Computed values

| formula | space group | case | functional | remark | result | experiment |
|---|---|---|---|---|---|---|
| cubic HfO2 | Fm-3m | - | DFT-LDA | - | volume 10 Å³ per atom | volume 11.15 Å³/atom (diffraction) |
| monoclinic GeN$_4$Si$_2$ | Pm | (100) in-plane biaxial strain of -2.4% | DFT-LDA | - | longest Si bond length in the first coordination shell 1.747 Å; out-of-plane strain normal to (100) 1.876 % | - |
| HgBr2 | - | sheet | r2SCAN meta-GGA | without LO-TO splitting | highest Γ-point phonon frequency 165 cm-1 | - |
| Ca2TiSnO6 | Pmm2 | - | DFT (PBEsol) | doubtful | directionally averaged hole effective mass (harmonic mean) 1.523 m0 | - |
| L10 CuNi | - | - | DFT (PBEsol) | - | Fermi-surface average of v$_F$ 2.791 10⁵ m/s | - |
| cubic CdF$_8$Sr$_3$ | Pm$\bar{3}$m | - | PET-MAD-S 1.6 (machine-learned potential) | - | formation energy per atom -3.8 eV/atom | - |
| Mn3Fe8Co | R32 | - | MEAM (force field) | without LO-TO splitting | highest Γ-point phonon frequency 269 cm-1 | - |
| tetragonal BiMnNa | P4/nmm | (110)-plane biaxial strain: +1.5%, cell clamped out of plane | PET-OMat-S (machine-learned potential) | - | E(ε) − E(0) 1.899 meV/atom; mean biaxial stress (tension positive) 0.707 GPa | - |
| monoclinic As$_4$Ca$_4$GaLi | Cm | +1.6% uniaxial deformation along [001] | HSE06@PBE | - | theoretical electronic band gap 0.8 eV | - |
| Cr9GaGeSi | Pmm2 | - | DFT (PBE) | - | formation energy per atom -0.2 eV/atom | - |
| cubic ordered Al$_{0.75}$Ga$_{0.25}$N | Pm$\bar{3}$m | at p = 16 GPa | revPBE | without LO-TO splitting | highest Γ-point phonon frequency 712 cm-1 | - |
| tetragonal N$_2$ScY | P4/mmm | - | SevenNet-0 (machine-learned potential) | - | bulk modulus B$_0$ 187 GPa | - |
| AuAlBr4 | Cmmm | - | PET-OMAD-S+D3(BJ) (machine-learned potential) | - | volume 26 Å³ per atom | - |
| tetragonal ordered Sr$_{0.5}$Ba$_{0.5}$RuO$_3$ | P4/mmm | - | r2SCAN meta-GGA | doubtful | D(E) averaged from about 0.2 eV below to about 0.2 eV above E$_F$ 0.243 states/eV per atom; maximum spin magnetic moment on a single atom 1.452 μ_B | - |
| tetragonal ordered AlP$_{0.25}$Sb$_{0.25}$As$_{0.5}$ | I$\bar{4}$ | - | GLLB-SC | - | theoretical electronic band gap 2.0 eV | - |
| PtSe$_8$SnZr$_2$ | - | ultrathin sheet, ε$_{xx}$ = +1.6%, other strain components zero, x ∥ shortest lattice vector | DFT (PBE) | - | IP 5.5 eV | - |
| hexagonal C$_2$SiTi | P6$_3$mc | - | SevenNet-0 (machine-learned potential) | - | bulk modulus B$_0$ 192 GPa | - |
| monoclinic NiPSe$_3$ (nickel phosphorus triselenide) | C2/m | constrained to the NiPS$_3$ lattice | DFT (PBE) | - | net spin moment 0.0 μB/atom | - |
| rhombohedral C$_2$NbSc | R$\bar{3}$m | - | DFT (PBEsol) | - | volume 11 Å³ per atom | - |
| tetragonal LaN$_2$Y | P4/mmm | - | AM05 | - | volume 16 Å³ per atom | - |
| tetragonal SrHfO3 | I4/mcm | -2.4% biaxial strain in the (001) plane, other dimensions held | DFT (PBE) | - | theoretical direct band gap 4.213 eV | SrHfO3 (Pnma): band gap 6.1 eV (film, spectroscopic ellipsometry) |
| tetragonal CoIn$_2$Ni | P4/mmm | - | DFT (PBE) | - | ρ$_{calc}$ 9.254 g cm⁻³; average distance from each atom to its closest neighbor 2.725 Å; lattice constant a 4.432 Å; cell length c 3.172 Å; average distance from the In site to its 12 nearest neighbors 2.861 Å | - |
| monoclinic Al$_2$Mg$_3$N$_4$ | C2/c | (010)-plane biaxial strain: -2.25%, cell clamped out of plane | DFT (PBEsol) | without LO-TO splitting | highest Γ-point phonon frequency 830 cm-1 | - |
| cubic GaLi$_3$SrTe$_4$ | P$\bar{4}$3m | - | DFT (PBEsol) | - | lattice constant a 6.521 Å; ρ$_{calc}$ 4.124 g cm⁻³; average distance from each atom to its closest neighbor 2.761 Å | - |